Computed values

| Crystal | Space group | System | Method | Remark | CBM effective mass [m_e] | observed |
|---|---|---|---|---|---|---|
| C<sub>10</sub>H<sub>9</sub>BrN<sub>2</sub>O | P-1 | - | r2SCAN+D3(BJ) | - | 2.90 | - |
| BaCrO<sub>4</sub> | I4<sub>1</sub>/a | ε_[100] = -1%, uniaxial | PBEsol | - | 3.13 | - |
| ordered InGaS<sub>2.5</sub>Se<sub>0.5</sub> | C2 | - | SCAN | - | 0.08 | - |
| C6Al2Cl10N2Te4 | P-1 | - | r2SCAN+rVV10 | doubtful | 1.37 | - |
| GeBiSe<sub>3</sub> | R-3 | - | optPBE-vdW | - | 0.11 | - |
| C<sub>16</sub>H<sub>4</sub>Cl<sub>4</sub>P<sub>4</sub> | P-1 | - | rVV10 | doubtful | 1.41 | - |
| MgPo | F-43m | - | LDA (VWN) | - | 0.08 | - |
| ordered In<sub>0.4</sub>Ga<sub>0.6</sub>P | Imm2 | - | r2SCAN | - | 0.11 | - |
| Y<sub>3</sub>AsS<sub>3</sub> | Cm | fixed In<sub>3</sub>AsS<sub>3</sub> cell | LDA | doubtful | 2.10 | - |
| tetragonal SrSnO<sub>3</sub> | I4/mcm | (001) in-plane biaxial strain of +3% | N12 | - | 0.29 | - |
| ScOCl | Pmmn | - | PBEsol | doubtful | 1.74 | - |
| Sc<sub>2</sub>Zn<sub>2</sub>O<sub>5</sub> | P-3m1 | - | rev-vdW-DF2 | - | 0.45 | - |
| Bi2S3 | Pccn | +0.8% biaxial strain in the (001) plane | PBEsol | doubtful | 0.67 | Bi2S3 (Pnma): electron mass 0.76 m_e (polycrystal, 3.4e+19 carriers per cm³, 295 K) |
| C<sub>10</sub>H<sub>8</sub>Cl<sub>2</sub>F<sub>2</sub>N<sub>2</sub>Pt | P-1 | under 1.5 GPa pressure | optPBE-vdW | - | 2.05 | - |
| AgCd<sub>2</sub>AlSe<sub>4</sub> | Cm | - | r2SCAN | - | 0.13 | - |
| ordered In<sub>0.4</sub>Al<sub>0.6</sub>As<sub>0.6</sub>Sb<sub>0.4</sub> | Imm2 | (001) in-plane biaxial strain of +1.5%, no out-of-plane cell relaxation | r2SCAN | - | 0.07 | - |